Computed values

r2SCAN gives the Pb_In defect in indium orthovanadate-V (1 of 4 replaced) an energy of substitution of 2.3 eV. PBEsol gives the (110) facet of Heusler NbNi2Sn (t_film = 10.8 Å) an electron work function of 4.6 eV. GAM predicts that a neutral N interstitial in Ti11Sb5 in C2 (32-atom cell, Sb-rich) (remark: doubtful: it includes the strain energy of another functional's geometry) has an energy of formation of -0.7 eV. PBEsol predicts that the (100) surface of Ga5P3As2 in C2 (8.7 Å film) has an E_vac − E_CBM of 4.0 eV. r2SCAN predicts that the neutral Al_In defect (site 2 of 2) in In2Al3BAs6 in #8 (cell size N_atoms = 36) has a mean radial displacement of the defect's first coordination shell (positive outward) of -0.132 Å and a maximum change in position of a host atom of 0.155 Å. HSE06 predicts that the neutral Va_O defect (3-fold site) in Sr2Sc2O5 in #12 (pure-element reservoirs, 36-atom supercell) has an energy of formation of 6.6 eV. PBEsol gives the (100) facet of PdAu2Sn6 in #12 (t_film = 20.2 Å) an electron work function of 4.4 eV. rev-vdW-DF2 gives a sheet of AgSCO3F3 in #148 (2-layer) a hole effective mass (harmonic mean over directions) of 1.692 m_e. HSE06 gives the (010) facet of SrInClBr2 in #11 (t_film = 11.8 Å) a calculated lowest direct bandgap of 4.177 eV. PET-OMat-S (machine-learned potential) gives the (101) facet of BaFe2Si2 in #139 (t_film = 7.6 Å) a specific surface energy of 0.9 J/m^2. In experiments on undoped AgGaS2 (I-42d), the band gap is 2.58 eV. HSE06 predicts that the W_Ga defect in chalcopyrite AGS in #122 (1 of 10 replaced) has a calculated widest DOS gap near the Fermi level E_F of 1.178 eV, a calculated HOMO-LUMO energy gap ΔE_HL of 0.710 eV, a total magnetic moment per cell of 1 μ_B and a largest on-site spin moment of 0.574 μ_B. PBEsol gives BaSrNiMoO6 in #216 a net magnetization of 0.2 μ_B/atom. BLYP predicts that H substituting for N in Ti2AlN in P63/mmc (1 in 8) has an electronic DOS in a window of about ±0.4 eV centered on the Fermi energy of 0.537 states/eV per atom. r2SCAN predicts that V4AuC3 in #194 has a lattice constant a of 2.920 Å and a cell parameter along the c axis of 23.06 Å. PBEsol gives Co6HfZr2Si6 in I4/mmm an elastic constant C33 of 353.9 GPa, an elastic constant C44 of 122.8 GPa and a ν_VRH of 0.256. PBEsol predicts that Sc3InAl2N6 in #8 (remark: doubtful: it relaxed to a cell whose proportions differ from the given one's by over 8%) has a volume per atom of 13 Å³ per atom.